First-principles data

compound	symmetry	functional	cell volume per atom [Å^3/atom]	measured
scheelite-type MoCaO4	I4_1/a, No. 88	DFT (r2SCAN)	12.9	volume 12.98 Å³/atom (diffraction)